DFT results

crystal, symmetry, case, functional, remark, result, expt.
AlMnF₅, Cmcm, spins alternating (001) planes, GGA-PBEsol, -, mean atomic volume 12.2 Å3/atom, AlMnF5 (Cmcm): volume 12.03 Å³/atom (diffraction)
PtZn2, Fm-3m, -, GGA-PBE, -, elastic stiffness coefficient c44 14.62 GPa; Hill-averaged Poisson ratio 0.442; longitudinal sound velocity vl (polycrystalline) 3.456 km/s, -
LiAuTe₄, P2/c, -, PBE+D3, doubtful: the gap is so narrow that the bands may be crossed or inverted, calculated minimum direct band gap 0.454 eV, -
Ni₂Pt₂GeSi₃, Pm, -, LDA, -, average DOS within approximately ±0.2 eV of the Fermi level 0.353 states/eV per atom, -
SnPbP₂, R3m, +3% biaxial strain in the (0001) plane, PBE+D3(BJ), -, min. optical phonon freq. at Γ (imag. as negative) 36.52 cm^-1, -
MoFeBa₂Se₆, I4/m, -, GGA-PBEsol, doubtful, mean atomic volume 24.6 Å3/atom, -
Fe4CoPtNi2, P4/mmm, -, GGA-PBE, -, calculated bandgap 0.00 eV, -
CaCN₂, R-3m, +3% shear strain between [0001] and [1-100], GGA-PBE, -, hole effective mass (harmonic mean over directions) 0.880 m_e; E(ε) − E(0) 0.409 meV per atom; stress in shear 0.300 GPa, -
Ga₂In₃P₃As₂, R3m, at 3 GPa, SevenNet-0 (machine-learned potential), -, mean atomic volume 24.1 Å3/atom, -
α-Si₃N₄, -, +0.8% biaxial strain in the (0001) plane, LDA, -, mean atomic volume 10.5 Å3/atom, unstrained Si3N4 (P31c): volume 10.49 Å³/atom (diffraction)
spinel CdY₂S₄, -, -, MACE-MPA-0 (machine-learned potential), -, mean atomic volume 26.0 Å3/atom, -
NiFeO₂, C2/m, -, MACE-MPA-0 (machine-learned potential), doubtful, K0 191 GPa, -
ordered ZnS₀.₅Se₀.₅, P-4m2, +1.2% uniaxial strain along [001], GGA-PBE, -, cell parameter a 3.938 Å; c lattice constant 5.655 Å; calculated density 4.578 g/cm³; average nearest-neighbor distance ⟨dNN⟩ 2.403 Å; minimum first-shell coordination distance d_min of Se 2.467 Å; longest Se bond length in the first coordination shell 2.467 Å, -
WVS₂Se₂, -, "two-dimensional (2D) nanosheet, on the lattice of NbWS2Se2", PBE+rVV10L, -, work function φ 5.61 eV, -
ordered Sn₀.₅Si₀.₅O₂, Cmmm, +0.8% biaxial strain in the (100) plane, LDA, without LO-TO splitting, top zone-centre optical mode 834 cm^-1, -
Al3NPAs, P3m1, +2% biaxial strain in the (0001) plane, MACE-MPA-0 (machine-learned potential), -, min. optical phonon freq. at Γ (imag. as negative) 85.68 cm^-1, -
Zn₂MgO₃, P6₃mc, -, BLYP, -, mean atomic volume 12.7 Å3/atom, -
FeRuV₂, P4/mmm, +1.6% biaxial strain in the (100) plane, RPBE, -, net magnetization 0.31 μB per atom, -
SnSi3, R3m, -, SevenNet-0 (machine-learned potential), without LO-TO splitting, top zone-centre optical mode 398 cm^-1, -
SnMo₂WTe₈, -, "two-dimensional (2D) nanosheet, +1.5% uniaxial strain in its plane, at right angles to a shortest lattice vector", rev-vdW-DF2, -, average DOS within approximately ±0.2 eV of the Fermi level 0.494 states/eV per atom, -
Cu₃KO₂, R-3m, -, HSE, -, calculated minimum direct band gap 3.015 eV, -
RhW, P-6m2, -, vdW-DF-C09, -, heat of formation -0.08 eV atom⁻¹, -
CsCl-type CaTl, Pm-3m, +2.25% shear strain between [001] and [110], r²SCAN, without LO-TO splitting, top zone-centre optical mode 138 cm^-1, -
ordered TaSi₀.₅Ge₀.₅, Pmmm, -, r²SCAN, -, average DOS within approximately ±0.2 eV of the Fermi level 0.408 states/eV per atom, -
PbAg₂Ba, R-3m, -, GGA-PBEsol, -, average DOS within approximately ±0.2 eV of the Fermi level 0.325 states/eV per atom; mean carrier speed at the Fermi energy 6.639 10⁵ m/s, -
Sc3Al2N5, R-3m, -4.5% biaxial strain in the (0001) plane, PET-OMat-S (machine-learned potential), -, E(ε) − E(0) 73.88 meV per atom; average in-plane stress (σxx + σyy)/2 (tensile > 0) -27.73 GPa, -
HfSiC₂, P6₃mc, -, GGA-PBE, -, K0 162 GPa, -
CSi3, P3m1, -, GGA-PBE, -, average DOS within approximately ±0.2 eV of the Fermi level 0.215 states/eV per atom; mean carrier speed at the Fermi energy 4.994 10⁵ m/s, -
WS₃, P-42₁m, -, LDA, doubtful: it relaxed to a cell whose proportions differ from the given one's by over 8%, mean atomic volume 28.0 Å3/atom, -
TaNb3Co8, R3m, +3% biaxial strain in the (0001) plane, GGA-PBEsol, -, cell parameter a 4.840 Å; c lattice constant 22.57 Å; calculated density 10.13 g/cm³; average nearest-neighbor distance ⟨dNN⟩ 2.464 Å; minimum first-shell coordination distance d_min of Nb 2.695 Å; longest Nb bond length in the first coordination shell 2.965 Å, -
HfTi2TaN4, P3m1, +1.8% shear strain between [0001] and [1-100], GGA-PBE, -, average nearest-neighbor distance ⟨dNN⟩ 2.160 Å; minimum first-shell coordination distance d_min of Hf 2.197 Å; longest Hf bond length in the first coordination shell 2.273 Å, -
Zn₃Hg₅S₇Se, P3m1, -1% biaxial strain in the (11-20) plane, Stillinger-Weber (force field), -, E(ε) − E(0) 1.718 meV per atom; average in-plane stress (σxx + σyy)/2 (tensile > 0) -1.192 GPa, -